DFT results

DFT (r2SCAN) run on Ag3 C6 K1 Mn1 N6 (#149) finished: distance to the next valence band of its spin = 0.00 eV
DFT (r2SCAN) run on Ag3 Ga2 Sc4 (#12) finished: mean Bader basin volume (Sc) = 12.5 Å³, mean Bader basin volume (Ag) = 24.1 Å³, mean Bader basin volume (Ga) = 25.3 Å³
DFT (r2SCAN) run on Au1 Ta2 (#136) finished: plasma frequency = 2.57 eV, rms Fermi velocity = 2.35 ×10⁵ m/s, resistivity times mean free path = 20.5 ×10⁻¹⁶ Ω m², lowest plasma frequency = 1.83 eV, highest plasma frequency = 3.61 eV, resistivity times mean free path along best axis = 11.9 ×10⁻¹⁶ Ω m²
r²SCAN shifted to the HSE06 gap run on B2 O4 Sr1 (#60) finished: refractive index at 589 nm (along a) = 1.67, refractive index at 589 nm (along b) = 1.63, refractive index at 589 nm (along c) = 1.56; vs experiment: refractive index = 1.66 (powder, at 589 nm, greatest principal value, grain immersion)